[DFT (PBEsol)] VMoPd₈ (P4/m): atomic volume = 14.3 Å3/atom
[HSE06 hybrid DFT] Zr₆RuRh (I4/mmm), under biaxial strain of -2.4% in the (001) plane: atomic volume = 19.6 Å3/atom
[PET-MAD-S 1.6 (machine-learned potential)] Ba₂TlSbO₆ (Fm-3m), under biaxial strain of -3% in the (001) plane: atomic volume = 14.4 Å3/atom
[MS0] MgCdGe (F-43m), +0.75% uniaxial strain along [111]: atomic volume = 22.0 Å3/atom
[HSE06 hybrid DFT] RbKC₂ (Cc): atomic volume = 27.9 Å3/atom
[r2SCAN meta-GGA] TiIrCuAl₅ (P3m1), under biaxial strain of +1% in the (0001) plane: atomic volume = 15.5 Å3/atom
[GFN1-xTB (tight binding)] AlB₄N₃As₂ (R3m): atomic volume = 10.1 Å3/atom
[PBE0] InAlPSb (P-4m2): atomic volume = 27.1 Å3/atom
[HISS+SOC] TaTiCo3Cu (R3m): atomic volume = 12.3 Å3/atom
[BLYP] TaRh (P4/nmm): atomic volume = 17.1 Å3/atom
[MACE-MPA-0 (machine-learned potential)] LuSbO₄ (P2₁/c): atomic volume = 12.4 Å3/atom
[MACE-MPA-0 (machine-learned potential)] SnGe₃Si₆ (Imm2): atomic volume = 22.5 Å3/atom
[DFT (PBEsol)] Ba₂Ag₂Zn₄GaPb (C2), -0.8% axial strain in the [010] direction: atomic volume = 23.1 Å3/atom
[HSE06 hybrid DFT] ZnWO₄ (P2/c), under biaxial strain of -2% in the (010) plane: atomic volume = 10.9 Å3/atom; vs measured: unstrained ZnWO4 (P2/c): volume 11.03 Å³/atom (diffraction)
[r2SCAN+D3(BJ)] AuF₃ (C2/m): atomic volume = 15.2 Å3/atom
[rVV10] CCl3F3Si (C2/m), at 1 GPa: atomic volume = 18.8 Å3/atom; vs measured: CCl3F3Si (C2/m) at ambient pressure: volume 21.24 Å³/atom (diffraction)